Computed values

orthorhombic CrSe2 (space group Pnnm) was studied in DFT (r2SCAN), where its average volume per atom equals 19.6 Å3/atom.
tetragonal IrMn2Ni (space group P4/mmm) was studied in DFT (r2SCAN), where its average volume per atom equals 12.8 Å3/atom.
Experimentally, AsKSn (P63mc) has a volume of 31.21 Å³/atom (diffraction). Within DFT-PBE, hexagonal AsKSn (space group P6_3mc) is found to have an average volume per atom of 32.6 Å3/atom.
Within DFT (r2SCAN), monoclinic P3SU3 (space group Cc) is found to have an average volume per atom of 20.8 Å3/atom.
Within r²SCANh, monoclinic Be2MgSe4Zn (space group Pm) is found to have an average volume per atom of 20.6 Å3/atom.
AgFe2GaTe4 (space group I-42m) was studied in r²SCAN+rVV10, where its average volume per atom equals 28.8 Å3/atom.
Within DFT (r2SCAN), tetragonal FeNa2P (space group P4/nmm) is found to have an average volume per atom of 21.6 Å3/atom.
Within DFT-PBE, cubic CaTe2 (space group Pa-3) is found to have an average volume per atom of 36.6 Å3/atom.
cubic CsPb6 (space group Fm-3) was studied in DFT (r2SCAN), where its average volume per atom equals 50.9 Å3/atom.
tetragonal CuFLaSb (space group P4/nmm) was studied in DFT (r2SCAN), where its average volume per atom equals 19.7 Å3/atom.
Within DFT-PBE, La5Bi3 (space group P63/mcm) is found to have an average volume per atom of 34.6 Å3/atom.
Within DFT (r2SCAN), orthorhombic B2MoW3 (space group Cmmm) (no spin) is found to have an average volume per atom of 12.2 Å3/atom.
Within DFT (r2SCAN), rhombohedral Ir3LaOsY (space group R-3m) is found to have an average volume per atom of 18.5 Å3/atom.
triclinic Cl3HO4S2 (space group P-1) was studied in r²SCAN+rVV10, where its average volume per atom equals 17.5 Å3/atom.
Experimentally, BaC2CaO6 (P21) has a volume of 13.45 Å³/atom (diffraction). rhombohedral BaC2CaO6 (space group R-3c) was studied in PBE0, where its average volume per atom equals 14.3 Å3/atom.
Experiment gives AgBr2Cs (Cmcm) a volume of 33.86 Å³/atom (diffraction). Within HSEsol, orthorhombic AgBr2Cs (space group Cmcm) is found to have an average volume per atom of 32.9 Å3/atom.